[DFT (PBE)] Ag2Cd in Immm, +2.4% biaxial strain in the (001) plane, other dimensions held: density of states N(E) averaged over approximately EF ± 0.2 eV = 0.303 states/eV per atom, mean in-plane normal stress in the tension-positive convention = 3.569 GPa
[DFT (PBE)] GeSe, sheet: reciprocal of the direction-averaged inverse hole effective mass = 0.117 m0
[HSE06@PBE] sodium fluoride in P6_3/mmc: theoretical smallest direct gap = 7.771 eV; vs experiment: NaF (Fm-3m): band gap = 12.0 eV (298 K, approximate value)
[DFT (LDA)] CoNi in P4/mmm: magnetic moment per atom = 1.1 μB/atom; vs experiment: CoNi (Fm-3m): saturation moment per atom = 1.2 μB (extrapolated to 0 K and infinite field, magnetic induction)
[DFT (PBE)] tungsten trioxide in Pm-3m, ε_[110] = -1%, uniaxial (remark: doubtful): reciprocal of the direction-averaged inverse hole effective mass = 1.732 m0
[EAM (force field)] tetrataenite (FeNi): mean atomic volume = 10 Å³/atom; vs experiment: volume = 11.49 Å³/atom (diffraction)
[DFT (PBE)] rutile titanium dioxide in P4_2/mnm: average high-frequency dielectric constant = 7.924, long-wavelength refractive index n∞ averaged over polarisation directions = 2.815; vs experiment: electronic permittivity = 7 (rutile, single crystal, direction not clearly stated), refractive index = 2.903 (rutile, at 589 nm, higher of two principal indices)
[PBE+U] NiAl2F9 in Cmcm: a-axis length = 7.060 Å, b lattice parameter = 12.32 Å, c-axis length = 7.266 Å